Calculated properties

NiSi2 (Fm-3m) by DFT (PBEsol) → volume 13.1 Å³/atom [measured: volume = 13.17 Å³/atom (diffraction)]
SrPb3 intermetallic (Pm-3m, no. 221) by DFT (PBEsol) → volume 30.1 Å³/atom [measured: SrPb3 (P4/mmm): volume = 30.84 Å³/atom (diffraction)]
KFe2As2 (I4/mmm) by SevenNet-l3i5 (machine-learned potential) → volume 20.0 Å³/atom
AgAu3In4N4I4 (C2) by DFT (PBE) → volume 25.2 Å³/atom
wilkmanite (Ni3Se4) (C2/m) by DFT (PBE) → volume 16.9 Å³/atom [measured: volume = 16.79 Å³/atom (diffraction)]
hafnium zirconium niobium oxide Hf2ZrNbO8 (C222, no. 21) by SevenNet-l3i5 (machine-learned potential) → volume 14.3 Å³/atom
Au4Cu (C2/m) by PET-OMAD-S (machine-learned potential) → volume 15.9 Å³/atom
ordered Ba2GeSe2Te1.5S0.5 (Pm, no. 6) by MACE-MPA-0 (machine-learned potential) → volume 34.4 Å³/atom
NaY2CuS4 (Cmcm) by DFT (PBEsol) → volume 20.9 Å³/atom
O2Ti-II by SevenNet-0 (machine-learned potential) → volume 10.5 Å³/atom [measured: O2Ti (P42/mnm): volume = 10.38 Å³/atom (diffraction)]
scandium indium aluminum nitride Sc3InAl2N6 (Cm, no. 8) by DFT (PBEsol) → volume 10.5 Å³/atom
Al2SeS (P3m1) by PBE+D3(BJ) → volume 22.9 Å³/atom
ordered Sb2Se2.5S0.5 (Pmn2_1, no. 31) by PBE+D3(BJ) → volume 26.0 Å³/atom
Ge2Si2TaTi (C2, no. 5) by PET-OMAD-S (machine-learned potential) → volume 14.9 Å³/atom
InAl2P3 (P3m1) by DFT (PBEsol) → volume 22.0 Å³/atom
Na2Au intermetallic (I4/mcm, no. 140) by DFT-LDA → volume 23.2 Å³/atom [measured: volume = 25.31 Å³/atom (diffraction)]
tantalum niobium nitride Ta2NbN3 (R32, no. 155) by DFT (PBE) → volume 10.9 Å³/atom
ordered Ba0.5Sr0.5TiO3 (Amm2, no. 38) by r2SCAN meta-GGA → volume 12.5 Å³/atom
LaCu2Sn2 intermetallic (P4/nmm, no. 129) by PET-OMAD-S (machine-learned potential) → volume 20.8 Å³/atom [measured: volume = 20.94 Å³/atom (diffraction)]
In2AlGa3N6 (Cm) by DFT (PBE) → volume 12.9 Å³/atom
Pt3S3Se3SnTe2 (Pm, no. 6) by MACE-MPA-0 (machine-learned potential) (remark: doubtful: it relaxed to a cell whose proportions differ from the given one's by over 8%) → volume 25.5 Å³/atom
ordered Ta0.5Nb0.5PO5 (P4mm, no. 99) by MACE-MPA-0 (machine-learned potential) → volume 12.5 Å³/atom
ordered BiAl0.5Ga0.5O3 (R3, no. 146) by DFT (PBE) → volume 12.0 Å³/atom
ZrVSi4 (F222) by PET-OMAD-S (machine-learned potential) → volume 14.4 Å³/atom
C3NTi4 (R-3m, no. 166) by DFT (PBEsol) → volume 9.7 Å³/atom
In2Sc5N7 (C2/m) by DFT (PBE) → volume 12.0 Å³/atom
AsClGa2 (Pmn2_1, no. 31) by PBE+D4 (remark: doubtful: the cell's symmetry or starting geometry may have kept it from a lower structure) → volume 21.3 Å³/atom
rhombohedral BaO3Ti by DFT (PBEsol) → volume 12.8 Å³/atom [measured: volume = 12.84 Å³/atom (diffraction)]
ordered RhSi0.5Ge0.5 (Pmc2_1, no. 26) by r2SCAN meta-GGA → volume 14.3 Å³/atom
Ni3Sn4 intermetallic (C2/m, no. 12) by MACE-MPA-0 (machine-learned potential) → volume 18.3 Å³/atom [measured: volume = 17.86 Å³/atom (diffraction)]
rocksalt ClNa (Fm-3m, no. 225) by SevenNet-l3i5 (machine-learned potential) → volume 23.0 Å³/atom [measured: volume = 21.99 Å³/atom (293 K, diffraction)]
ordered Sn0.5Si0.25Ge0.25O2 (I-4, no. 82) by DFT (PBE) → volume 10.5 Å³/atom